Q: What does PBEsol give for ZrW3N4 [Pm-3m] (remark: doubtful)?
A: The density of states within about 0.2 eV of the Fermi level is 0.549 states/eV per atom.

Q: What does PET-MAD-S 1.6 (machine-learned potential) give for TiTaCu₂ [Fm3̄m, cubic]?
A: The elastic constant C11 is 121.3 GPa, the elastic constant C12 is 178.3 GPa and the elastic constant C44 is 46.65 GPa.

Q: What does r²SCAN give for rock-salt MgSe (+3% axial strain in the [110] direction)?
A: The volume is 20.7 Å³ per atom.

Q: What does HSE06@PBE give for cubic K₂SiF₆ [Fm3̄m, cubic] (under 9 GPa)?
A: The calculated band gap is 11.10 eV.
In the lab, K2SiF6 (Fm-3m) at ambient pressure shows an optical gap of 9.6 eV (powder, 7.3 K, exciton peak in synchrotron VUV luminescence excitation spectrum).

Task: estimate the SevenNet-l3i5 (machine-learned potential) result for rutile-type RuO₂ (+1% strain along [001], no Poisson relaxation).
Answer: energy relative to the unstrained cell 1.592 meV/atom and uniaxial stress, positive in tension 4.712 GPa

Q: What does PET-MAD-S 1.6 (machine-learned potential) give for Al4AsSb3 [P-4m2]?
A: The lowest optical phonon at the zone centre (negative if imaginary) is 61.52 cm⁻¹.

Q: What does PBE give for L12 ScAl₃?
A: The density of states within about 0.4 eV of the Fermi level is 0.338 states/eV per atom, the shear modulus (Hill average) is 70.20 GPa, the Young's modulus (Hill average) is 165.9 GPa, the elastic constant C11 is 179.8 GPa, the elastic constant C12 is 40.40 GPa and the elastic constant C44 is 70.53 GPa.
Experimentally, it has a shear modulus of 68 GPa and a Young's modulus of 166 GPa (295 K).

Q: What does PBEsol give for rutile GeO₂ ((001) plane strained biaxially by +1%)?
A: The elastic constant C33 is 538.2 GPa, the elastic constant C44 is 134.1 GPa, the energy relative to the unstrained cell is 1.929 meV/atom, the mean in-plane stress, positive in tension is 3.331 GPa, the Poisson's ratio (Hill average) is 0.247 and the longitudinal speed of sound in a polycrystal is 7.906 km/s.
Measurements on unstrained GeO2 (P42/mnm) find a C33 of 599.4 GPa (single crystal, ultrasonics) and a C44 of 161.5 GPa (single crystal, ultrasonics). Measurements on unstrained GeO2 (rutile, P42/mnm) find a Poisson's ratio of 0.256 (293 K, Hill average of single-crystal elastic constants, ultrasonic pulse) and a longitudinal speed of sound of 8.56 km/s (298 K).

Q: What does PBEsol give for rhombohedral Sb [R3̄m, rhombohedral] (under biaxial strain of -2.25% in the (101̄0) plane, other dimensions fixed) (remark: doubtful)?
A: The phonon-limited resistivity at 300 K is 24.7 μΩ cm.
Experimentally, unstrained Sb (R-3m) has a resistivity of 39 μΩ cm (polycrystal, 273 K, handbook value).

Task: estimate the EAM (force field) result for D022 TaAl3 [I4/mmm].
Answer: volume 16.8 Å³ per atom
In the lab, it shows a volume of 15.75 Å³/atom (293 K, diffraction).

Q: What does PBEsol give for Ir₂B [Fm3̄m, cubic]?
A: The formation energy is 0.07 eV per atom.

Task: estimate the r²SCAN result for AlB2-type VB₂.
Answer: density of states within about 0.4 eV of the Fermi level 0.373 states/eV per atom

Q: What does PBEsol give for GeC [R3̄m, rhombohedral] ((0001) plane strained biaxially by -1.2%)?
A: The calculated band gap is 0.25 eV.

Q: What does PET-OMAD-S (machine-learned potential) give for RuCu [P6̄m2, hexagonal]?
A: The elastic constant C44 is 73.16 GPa, the Poisson's ratio (Hill average) is 0.356, the longitudinal speed of sound in a polycrystal is 5.460 km/s, the transverse speed of sound in a polycrystal is 2.583 km/s and the elastic Debye temperature is 371.5 K.

Q: What does PBEsol give for α-ThSi2-type LaSi₂?
A: The lowest optical phonon at the zone centre (negative if imaginary) is 112.9 cm⁻¹.

Task: estimate the PET-OMAD-S (machine-learned potential) result for GaAl₂N₃ [I4̄m2, tetragonal] (remark: without LO-TO splitting).
Answer: highest zone-center phonon 759 cm⁻¹

Q: What does PBEsol+D3(BJ) give for wurtzite BP?
A: The volume is 11.3 Å³ per atom.
Experimentally, BP (F-43m) has a volume of 11.77 Å³/atom (diffraction).

Task: estimate the PBEsol result for MgIn2GeN4 [I-4].
Answer: elastic Debye temperature 476.1 K

Task: estimate the PBEsol result for TiSi₂C₃ [I4̄m2, tetragonal].
Answer: formation energy -0.11 eV per atom

Q: What does PBEsol give for GaBP₂ [P3m1, trigonal] ((0001) plane strained biaxially by -1%) (remark: doubtful: the gap is so narrow that the bands may be crossed or inverted)?
A: The calculated smallest direct gap is 1.082 eV.

Q: What does EAM (force field) give for α-Al (under 6 GPa)?
A: The volume is 15.5 Å³ per atom.
Experiment gives Al (Fm-3m) at ambient pressure a volume of 16.60 Å³/atom (diffraction).

Q: What does PBEsol give for SrCu₂Sb₂ [P3̄m1, trigonal]?
A: The resistivity times mean free path, ρλ (along c) is 21.69 10⁻¹⁶ Ω m².

Q: What does r²SCAN give for Li₃Au [Fm3̄m, cubic]?
A: The density of states within about 0.2 eV of the Fermi level is 0.302 states/eV per atom, the mean Fermi velocity is 7.820 10⁵ m/s and the Drude plasma energy (mean over directions) is 6.057 eV.

Q: What does PBEsol give for InRh [Pm3̄m, cubic] (fixed YRh cell)?
A: The mean distance to the nearest neighbour is 2.930 Å and the mean distance from the In site to its 8 nearest neighbours is 2.930 Å.

Task: estimate the PBEsol result for GaAlN₂ [R3̄m, rhombohedral] (remark: without LO-TO splitting).
Answer: highest zone-center phonon 755 cm⁻¹

Q: What does PBEsol give for Zn₂SSe [P4̄m2, tetragonal]?
A: The volume is 20.8 Å³ per atom.

Q: What does PBE give for vacancy-ordered double perovskite Rb₂SnCl₆ (remark: doubtful)?
A: The hole mass (harmonic mean over directions) is 1.554 m_e.

Q: What does PW91 give for hcp Mg?
A: The density of states within about 0.4 eV of the Fermi level is 0.385 states/eV per atom.

Task: estimate the MACE-MPA-0 (machine-learned potential) result for TaWMoIr [F-43m].
Answer: formation energy -0.09 eV per atom

Task: estimate the GW (G0W0 from PBE) result for antifluorite Rb₂Se ((001) plane strained biaxially by -1.2%).
Answer: calculated band gap 3.33 eV

Task: estimate the PET-MAD-S 1.6 (machine-learned potential) result for CaBe₂As₂ [P3̄m1, trigonal].
Answer: volume 17.7 Å³ per atom

Q: What does PBEsol give for AuCu3-type YIn₃ [Pm3̄m, cubic] (under 4 GPa)?
A: The density of states within about 0.2 eV of the Fermi level is 0.442 states/eV per atom, the Drude plasma energy (mean over directions) is 6.514 eV and the resistivity times mean free path, ρλ (mean over directions) is 10.61 10⁻¹⁶ Ω m².